Computed values

Gd4Fe3O12 (gadolinium iron oxide) in P-1
functional: DFT (r2SCAN)
volume: 11.9 Å³/atom

Be2Zn4As3N9 in P2_1
functional: hybrid DFT (HSE06)
volume: 10.4 Å³/atom

Sc3TiC2 (scandium titanium carbide) in P-4m2
functional: DFT (r2SCAN)
volume: 16.5 Å³/atom

Nb2CuNa3Sb2O12 in P-1
functional: DFT (r2SCAN)
volume: 13.3 Å³/atom

Cs24Sn7As2Te23 in P1
functional: HSEsol
volume: 45.4 Å³/atom

RaMo6O12 (radium molybdenum oxide) in C2/m
functional: hybrid DFT (HSE06)
volume: 14.5 Å³/atom

Cu5TeS2 in Cmc2_1
functional: DFT (r2SCAN)
volume: 17.8 Å³/atom

α-SnO
functional: HSE06+D3
volume: 16.4 Å³/atom
experimental value: volume = 18.13 Å³/atom (296 K, diffraction)

In3O4F in P-3
functional: optB86b-vdW
volume: 13.2 Å³/atom

BeB2N2 in P3m1
functional: DFT (r2SCAN)
volume: 6.5 Å³/atom

LiPdAl2 intermetallic in Fm-3m
functional: DFT (r2SCAN)
volume: 13.9 Å³/atom
experimental value: volume = 13.81 Å³/atom (diffraction)

Th2CN4 in P-3m1
functional: hybrid DFT (HSE06)
volume: 16.3 Å³/atom

Ra3Ta4O12 in Im-3m
functional: DFT (r2SCAN)
volume: 14.3 Å³/atom

Pt3IrNi12Sc6Si7 in R3m
functional: DFT (r2SCAN)
volume: 13.5 Å³/atom

AgZn2InS4 in Pmn21
functional: hybrid DFT (HSE06)
volume: 22.2 Å³/atom

KCoGa6 intermetallic in P4/mmm
functional: r2SCAN+rVV10
volume: 18.6 Å³/atom

CdCu2SiS4 in I-42m
functional: r2SCAN+rVV10
volume: 18.8 Å³/atom
experimental value: CdCu2SiS4 (Pmn21): volume = 19.24 Å³/atom (diffraction)

HgZnSi2As4 in I-4
functional: DFT (r2SCAN)
volume: 22.7 Å³/atom

NaTcO4 in Cmcm
functional: DFT (r2SCAN)
volume: 16.1 Å³/atom

YSc2Ga4 intermetallic in I4/mmm
functional: DFT (r2SCAN)
volume: 19.9 Å³/atom

Ga2Ni3La5Si3BrF in R3m
functional: r2SCAN+rVV10
volume: 21.9 Å³/atom

W2O7 (tungsten oxide) in R3
functional: DFT (r2SCAN)
volume: 15.1 Å³/atom
experimental value: W2O7 (Fd-3m): volume = 14.77 Å³/atom (diffraction)

CaNi3Zn8 intermetallic in C2
functional: DFT (r2SCAN)
volume: 14.4 Å³/atom

Ta6WFe6 intermetallic in R-3m
functional: DFT (r2SCAN)
volume: 14.7 Å³/atom